DFT results

Formula; Symmetry; System; observed; Theory; Remark; V/N [A^3/atom]
InAl4Sb3As2; R3m, rhombohedral; -; -; SevenNet-0 (machine-learned potential); -; 29
Ga4PAs2Bi; Amm2; -; -; PET-OMAD-S (machine-learned potential); -; 24
Fe5Ni; P4/mmm; -; -; r2SCAN; not the ground state; 12
Rb2AgSb; Cmcm, orthorhombic; -; -; rev-vdW-DF2; -; 37
SnPt2Se6; P-3m1, trigonal; -; -; r2SCAN+D3(BJ); -; 23
RbK2YI6; R-3, rhombohedral; -; -; PET-OMat-S (machine-learned potential); -; 52
fluorite-type SrCl2; -; uniaxial strain ∥ [110]: -1.6%; unstrained SrCl2 (Fm-3m): volume 28.23 Å³/atom (diffraction); r2SCAN+D3(BJ); -; 28
BePbSn2Te4; P2/m, monoclinic; -; -; r2SCAN; -; 30
MgSc3Ru2; P4/mmm, tetragonal; -; -; vdW-DF-cx; -; 19
Cs2ZrBr5I; I4mm, tetragonal; biaxial ε_∥ = +1.6%, (100) plane; -; PBEsol; -; 37
Cd2HgZnTe4; Pm, monoclinic; -; -; PET-OMAD-S+D3(BJ) (machine-learned potential); -; 31
NaLiZnPbSe4; Pc, monoclinic; -; -; r2SCAN+rVV10+SOC; -; 27
scheelite CaWO4; -; -; volume 13.03 Å³/atom (diffraction); HSE06; -; 13
In5AlP4As2; P3m1, trigonal; biaxial ε_∥ = +1.6%, (0001) plane; -; r2SCAN; -; 26
C40 TaGe2; -; -; volume 15.79 Å³/atom (diffraction); rSCAN; -; 16
MoS2; P-6m2, hexagonal; -; MoS2 (R3m): volume 17.73 Å³/atom (diffraction); vdW-DF3-opt2; -; 19
Sn3Ge3Pb2; R3m; -; -; r2SCAN; -; 32
C15 LaCo2; Fd-3m; -; -; r2SCAN; -; 16
BaSr7Sn16; Pm; -; -; HSE03; -; 34
Ba2SrCaSe4; P2/m, monoclinic; -; -; AM05; -; 32
HgZn3Se2Te2; Cm, monoclinic; -; -; PET-OMAD-S (machine-learned potential); -; 27
Mo4C3Si; Pmm2, orthorhombic; -; -; PBEsol; -; 11
Ti4Ta4SiGe3; Amm2; -; -; PBEsol; -; 17
Al4InNPAs3; Cm, monoclinic; -; -; HSE06; -; 20